| Crystal | Space group | Theory | V/N [A^3/atom] | experiment |
|---|---|---|---|---|
| CdCuS$_2$ | P3m1, #156 | MACE-MPA-0 (machine-learned potential) | 21.7 | - |
| ordered WGe$_{0.5}$Si$_{1.5}$ | Imma, #74 | MACE-MPA-0 (machine-learned potential) | 13.9 | - |
| WGeSi | Cmcm, #63 | DFT-LDA | 13.9 | - |
| Sc$_2$InAl$_2$N$_5$ | Imm2, #44 | DFT-LDA | 10.2 | - |
| dolomite-type BaB$_2$TiO$_6$ | - | DFT (PBE) | 12.5 | volume = 11.92 Å³/atom (diffraction) |
| rock-salt MgSe | Fm-3m | DFT-LDA | 20.2 | - |
| SiGeO4 | P63mc | SevenNet-l3i5 (machine-learned potential) | 19.1 | - |
| MgZnSSe | P3m1, #156 | PBE+D3(BJ)+U | 22.2 | - |
| Al | Fm-3m | DFT (PBEsol) | 16.2 | volume = 16.60 Å³/atom (diffraction) |
| InAlAsSb | R3m | DFT (PBE) | 23.9 | - |
| InAlS$_3$ | R$\bar{3}$, #148 | SevenNet-0 (machine-learned potential) | 20.1 | - |
| InGa$_2$P$_3$ | Cmc2$_1$, #36 | DFT (PBE) | 22.5 | - |
| NaBiS$_2$ | Fdd2, #43 | DFT (PBEsol) | 23.0 | - |
| Cd3Hg3S3TeSe2 | P31m | DFT (PBEsol) | 27.8 | - |
| alpha-Ta | - | EAM (force field) | 18.0 | volume = 18.06 Å³/atom (diffraction) |
| Mn$_3$ZnN | Pm$\bar{3}$m, #221 | MACE-MPA-0 (machine-learned potential) | 11.1 | - |
| Cd$_5$S$_2$Se$_2$Te | I$\bar{4}$m2, #119 | MACE-MPA-0 (machine-learned potential) | 29.7 | - |
| HfNI | R-3m | PBE+D3(BJ) | 20.3 | - |
| PaSO | F$\bar{4}$3m, #216 | DFT (PBEsol) | 17.7 | - |
| InGaSbP | I2$_1$2$_1$2$_1$, #24 | PET-MAD-S 1.6 (machine-learned potential) | 27.0 | - |
| L12 Pd$_3$Fe | Pm$\bar{3}$m, #221 | SevenNet-0 (machine-learned potential) | 14.8 | - |
| CuSnO$_2$ | P4mm, #99 | PBE+D3(BJ) | 15.3 | - |
| Ba$_2$ZrTiO$_6$ | P4/mmm, #123 | SevenNet-l3i5 (machine-learned potential) | 14.3 | - |
| D03 Fe$_3$Ni | - | EAM (force field) | 11.0 | - |
| TiMo | Cmme, #67 | EAM (force field) | 16.5 | - |
| InGaSc$_2$O$_6$ | Cm, #8 | DFT (PBE) | 12.5 | - |
| Be$_3$ZnSTeSe$_2$ | Cm, #8 | r2SCAN+D4 | 18.9 | - |
| Hf$_4$Sn$_2$SiGeO$_{16}$ | P$\bar{4}$m2, #115 | DFT (PBEsol) | 12.0 | - |
| Pd$_3$Pt$_2$NiSi$_3$ | Pm, #6 | r2SCAN meta-GGA | 13.8 | - |
| CdZnBr4 | C2/m | PBE+D3(BJ) | 27.1 | - |
| NaScSi$_2$O$_6$ | C2/c, #15 | MACE-MPA-0 (machine-learned potential) | 11.8 | volume = 11.38 Å³/atom (298 K, diffraction) |
| Ti2VC3 | Immm | PET-MAD-S 1.6 (machine-learned potential) | 9.8 | - |